Crystal & Symmetry & System & experiment & Functional & Result \\
\hline
NaOCN & P21/c & - & - & DFT-PBE & calculated band gap 4.59 eV \\
Hf$_3$Ti & No. 160 & - & - & DFT-r2SCAN & ρ$_{calc}$ 11.39 g cm⁻³; energy relative to the most stable decomposition products 89 meV/atom; cohesive energy (E$_{coh}$) 5.85 eV atom⁻¹; DOS(E$_F$) 1.06 per eV per atom \\
pyrite-type TiO$_2$ & - & - & - & DFT-r2SCAN & magnetization M 0.00 μ_B/atom \\
C$_2$SbH$_7$ & No. 31 & - & - & r2SCAN+D4 & calculated smallest valence-to-conduction band separation at the same k-point 3.71 eV \\
Pa$_3$ZrS$_4$ & No. 166 & - & - & DFT-r2SCAN & formation enthalpy -1.71 eV atom⁻¹ \\
NaMoCl6 & P-1 & - & - & r2SCAN+U+rVV10 & magnetization M 0.12 μ_B/atom \\
MgRhB & No. 189 & - & - & DFT-PBE & magnetization M 0.00 μ_B/atom \\
RbRuBrF$_5$ & No. 11 & - & - & r2SCAN+rVV10 & formation enthalpy -2.12 eV atom⁻¹ \\
TaMn$_2$Pt$_3$Sb$_3$ & No. 44 & - & - & DFT-r2SCAN & atomic volume 20.4 Å3/atom \\
CN & No. 58 & - & - & DFT-r2SCAN & ρ$_{calc}$ 3.51 g cm⁻³; energy relative to the most stable decomposition products 404 meV/atom; cohesive energy (E$_{coh}$) 5.81 eV atom⁻¹ \\
InGeTe$_2$ & No. 166 & - & - & the RPA on formation and cohesion (on PBEsol's orbitals) & cohesive energy in the random-phase approximation 2.73 eV atom⁻¹; ACFDT-RPA formation energy -0.15 eV atom⁻¹ \\
PdSeS & No. 9 & - & - & r2SCAN+rVV10 & atomic volume 21.5 Å3/atom \\
MnCrMoO6 & P42nm & - & - & DFT-r2SCAN & atomic volume 10.1 Å3/atom \\
Ru$_4$Pt$_4$Sb & No. 65 & compare: mixture & - & DFT (LDA) & DFT-LDA atomic volume 15.37 Å3/atom; E$_f$ (LDA) -0.072 eV atom⁻¹ \\
ThNTe & P4/nmm & - & - & r2SCAN+rVV10 & ρ$_{calc}$ 9.26 g cm⁻³; energy relative to the most stable decomposition products 165 meV/atom; cohesive energy (E$_{coh}$) 6.15 eV atom⁻¹; DOS(E$_F$) 0.49 per eV per atom \\
TiMnPdAl & No. 216 & - & - & DFT-r2SCAN & shear elastic modulus 30 GPa; Young's modulus 83 GPa \\
Hf(AsO$_4$)Cl & No. 2 & - & - & DFT-r2SCAN & ρ$_{calc}$ 5.50 g cm⁻³; energy relative to the most stable decomposition products 36 meV/atom; cohesive energy (E$_{coh}$) 5.36 eV atom⁻¹ \\
AcAgO$_2$ & No. 166 & - & - & G0W0 from r2SCAN & lowest direct r2SCAN+G0W0 bandgap 4.32 eV; difference between the direct and fundamental band gaps (G0W0 from r2SCAN) 0.06 eV \\
CsVCl$_6$ & No. 216 & - & - & DFT-r2SCAN & formation enthalpy -1.50 eV atom⁻¹ \\
Ti2Al & P63/mmc & - & - & DFT-PBEsol & calculated band gap 0.00 eV \\
C16 Zr$_2$Rh & - & - & - & DFT-r2SCAN & magnetization M 0.00 μ_B/atom \\
Ac2AgSn & Fm-3m & - & - & DFT-r2SCAN & calculated band gap 0.00 eV \\
AgNiF$_3$ & No. 62 & - & - & r2SCAN+U & ρ$_{calc}$ 6.11 g cm⁻³; energy relative to the most stable decomposition products -8 meV/atom \\
CsRbK$_2$O$_2$ & No. 31 & - & - & DFT-r2SCAN & ρ$_{calc}$ 4.01 g cm⁻³; energy relative to the most stable decomposition products 28 meV/atom; cohesive energy (E$_{coh}$) 2.57 eV atom⁻¹ \\
monoclinic ThC$_2$ & - & - & volume = 14.69 Å³/atom (diffraction) & DFT-r2SCAN & atomic volume 15.7 Å3/atom \\
AlGeSbO$_6$ & No. 149 & - & - & DFT-r2SCAN & formation enthalpy -2.11 eV atom⁻¹ \\
MnFeSe$_2$ & No. 137 & - & - & r2SCAN+rVV10 & ρ$_{calc}$ 5.04 g cm⁻³; energy relative to the most stable decomposition products 95 meV/atom; cohesive energy (E$_{coh}$) 4.01 eV atom⁻¹ \\
KNaTaNbO$_6$ & No. 148 & - & - & DFT-r2SCAN & atomic volume 14.0 Å3/atom \\
CsCaCl3 & R-3c & - & - & DD-RSH-CAM with spin-orbit coupling & calculated E$_g$^dir − E$_g$ (DD-RSH-CAM) 0.00 eV \\
BiPtI & No. 216 & - & - & DFT-HSE06 & calculated band gap 1.15 eV \\
KRhSb & No. 129 & - & - & DFT-r2SCAN & largest site-resolved magnetic moment 0.02 μB; magnetisation μ$_{0M}$ 0.02 T; absolute value of the spin polarization at E$_F$ 25 %; energy by which FM order is favored over the best competing order 4 meV per magnetic atom \\
Gd$_2$PBr$_2$ & No. 164 & - & - & r2SCAN+rVV10 & magnetization M 0.00 μ_B/atom \\